Calculated properties

Formula  Space group  Case  measured  Method  Remark  Result
Au$_2$CuSn$_3$  P6$_3$/mmc, #194  Ga atom occupying an Au lattice site, 25% Ga-doped  -  DFT (PBEsol)  doubtful  density of states within about 0.4 eV of the Fermi level 0.400 states/eV per atom
ilmenite sodium metaantimonate(10$\bar{1}$1) surface  -  slab thickness = 4.5 Å  -  PET-MAD-S 1.6 (machine-learned potential)  -  surface energy 0.99 J/m²
SnO2  -  (001) film, about 8 Å thick, with Ge for the outermost Sn  -  hybrid DFT (HSE06)  -  computed band gap 1.97 eV
Ag$_5$NiSn$_2$  Pmm2, #25  -  -  DFT (PBEsol)  -  density of states within about 0.4 eV of the Fermi level 0.373 states/eV per atom
LiBeAs  P4/nmm  Ge substituting for As, 1 in 8  -  DFT (PBE)  -  lattice constant a 3.725 Å; lattice constant c 6.301 Å; mean distance from the doped site to its 4 nearest neighbours 2.356 Å; change in volume per atom -0.241 %
MnFeSe$_2$  P$\bar{4}$m2, #115  -  -  DFT (PBEsol)  -  density of states within about 0.2 eV of the Fermi level 0.811 states/eV per atom; mean Fermi velocity 2.616 10⁵ m/s; spin polarisation near the Fermi level 7.89 %; largest spin moment on one atom 1.877 μB
HfC (hafnium(IV) carbide)  -  (110) thin film, thickness ≈ 10 Å, S substituted for the outermost C  -  SCAN  doubtful  density of states at the Fermi level 0.387 states/eV per atom
Sn7Si  P-43m  P substituting for Si, 1 in 4  -  DFT (PBE)  -  density of states within about 0.4 eV of the Fermi level 0.125 states/eV per atom
InGaPAs  I2$_1$2$_1$2$_1$, #24  neutral vacant Ga site, 32-atom supercell, elemental reference states  -  RPBE  doubtful: it includes the strain energy of another functional's geometry  formation energy 2.87 eV
Ag3Zn  -  (111) film, about 9 Å thick, with Pt for the outermost Ag  -  DFT (PBEsol)  -  mean distance to the nearest neighbour 2.684 Å; height between the outermost atoms 6.890 Å; distance from a replaced site to the nearest atom of the rest of the film 2.597 Å
ordered Ta$_{0.5}$Nb$_{0.5}$C  P4/mmm, #123  -  -  DFT (PBE)  doubtful  density of states within about 0.4 eV of the Fermi level 0.344 states/eV per atom
MgZn3S3Se  Cm  (010) surface, 7.8 Å film  -  DFT (PBEsol)  -  ionization potential 6.16 eV
monoclinic InGaO$_3$  -  -  InGaO3 (P63/mmc): volume = 11.42 Å³/atom (diffraction)  MACE-MPA-0+D3(BJ) (machine-learned potential)  -  volume 12.6 Å³ per atom
BaNi$_2$As$_2$(001) surface  C2/m, #12  slab thickness = 3.9 Å  -  DFT (r2SCAN)  -  work function 4.48 eV
Pd$_4$S (tetrapalladium sulfide)  P$\bar{4}$2$_1$c, #114  (100)-oriented surface, slab thickness = 7.8 Å  -  vdW-DF-cx  doubtful: it includes the strain energy of another functional's geometry  surface energy 1.81 J/m²
Hf$_4$CN$_2$  I$\bar{4}$m2, #119  -  -  PET-OMAD-S (machine-learned potential)  -  bulk modulus 212 GPa
MgO (magnesium monoxide)  Fm$\bar{3}$m, #225  -  band gap = 7.8 eV  DFT (PBEsol)  -  computed band gap 4.40 eV
HfSn$_2$GeO$_8$  Immm, #71  -  -  DFT (PBEsol)  -  volume 11.6 Å³ per atom
BaSrAlGa7  Cm  -  -  DFT (r2SCAN)  doubtful: it includes the strain energy of another functional's geometry  formation energy -0.47 eV per atom
CaBGeP  -  (100) thin film, thickness t ≈ 8 Å (ordered-cell indices), Si substitution at the outermost Ge sites  -  DFT-LDA  -  work function 3.97 eV
Cd3SSeTe  Cm  -  -  DFT (PBE)  -  mean electron effective mass 0.06 electron masses
Sb$_2$STe$_2$  R3m, #160  2D slab, 2 layers thick  -  hybrid DFT (HSE06)  doubtful  ionization potential 4.39 eV
SrGeMoO6  P312  -  -  DFT (PBE)  -  computed smallest direct gap 1.960 eV
Mg$_3$Au(0001) surface  P6$_3$/mmc, #194  slab thickness = 12.8 Å  -  r2SCAN+rVV10  doubtful: it includes the strain energy of another functional's geometry  surface energy 1.07 J/m²